At the PBEsol level, D019 La$_{3}$Al shows a volume of 29 Å³ per atom. According to PET-OMAD-S (machine-learned potential), IrNi$_{2}$ (I4/mmm) has a volume of 12 Å³ per atom. At the r²SCAN+D3(BJ)+SOC level, Hf$_{2}$CuGa (Fm-3m) shows a volume of 17 Å³ per atom. At the LDA level, Cs$_{3}$Ag$_{3}$As$_{2}$ (R-3m) shows a volume of 30 Å³ per atom. At the GFN1-xTB (tight binding) level, hexagonal diamond silicon (P6$_{3}$/mmc) shows a volume of 22 Å³ per atom. When Si (Fd-3m) is measured, the volume is 20.02 Å³/atom (298 K, diffraction). At the r2SCAN level, CaAg$_{2}$Sn (Pmmn) (remark: doubtful: it relaxed to a cell whose proportions differ from the given one's by over 8%) shows a volume of 23 Å³ per atom. At the r2SCAN level, Ba$_{4}$ZrTa$_{2}$RuO$_{12}$ (R-3m) shows a volume of 15 Å³ per atom. At the SevenNet-0 (machine-learned potential) level, VPd$_{2}$ (Immm) shows a volume of 15 Å³ per atom. As measured, it has a volume of 14.18 Å³/atom (diffraction). According to r2SCAN, Sc$_{8}$Ru$_{6}$CoRh (Cmmm) has a volume of 16 Å³ per atom. According to r²SCAN+D3(BJ)+SOC, Sc6BiSb2Se3 (C2/m) has a volume of 23 Å³ per atom. According to HSE06, ordered MgGe$_{0.5}$Si$_{0.5}$O$_{3}$ (P2$_{1}$/c) has a volume of 9 Å³ per atom. According to PET-OMAD-S (machine-learned potential), CuAgZnSiSe$_{2}$Te$_{2}$ (C2) has a volume of 25 Å³ per atom. At the EAM (force field) level, Pd$_{3}$AuCu (C2/c) shows a volume of 15 Å³ per atom. At the PBEsol level, GdSeO$_{3}$Cl (Pnma) shows a volume of 19 Å³ per atom. According to r2SCAN, AgCuAl$_{4}$ (P3m1) has a volume of 15 Å³ per atom. At the SevenNet-l3i5 (machine-learned potential) level, ordered CuI$_{2}$Br$_{0.5}$Cl$_{0.5}$ (Pm) shows a volume of 34 Å³ per atom. According to r2SCAN, Sc$_{2}$NO (C2/c) has a volume of 11 Å³ per atom. According to PBEsol, YScTa$_{2}$Ir$_{4}$Sb$_{4}$ (Pm) has a volume of 21 Å³ per atom. At the SevenNet-0 (machine-learned potential) level, NpRu$_{2}$Si$_{2}$ (I4/mmm) shows a volume of 17 Å³ per atom. Experimentally, it has a volume of 16.33 Å³/atom (diffraction). According to PET-MAD-S 1.6 (machine-learned potential), NbRhAu (I4mm) has a volume of 16 Å³ per atom. At the PBEsol level, ordered Hf$_{0.5}$Ti$_{0.5}$S$_{2}$ (P2$_{1}$) shows a volume of 18 Å³ per atom. According to r2SCAN, Y$_{3}$ScAl$_{2}$N$_{6}$ (C2/m) has a volume of 12 Å³ per atom. At the r²SCAN+rVV10 level, Ti3AsSe3 (P63/m) shows a volume of 22 Å³ per atom. According to SevenNet-0 (machine-learned potential), dicalcium cuprate (Immm) has a volume of 13 Å³ per atom. When Ca2CuO3 (Immm) is measured, the volume is 12.56 Å³/atom (diffraction).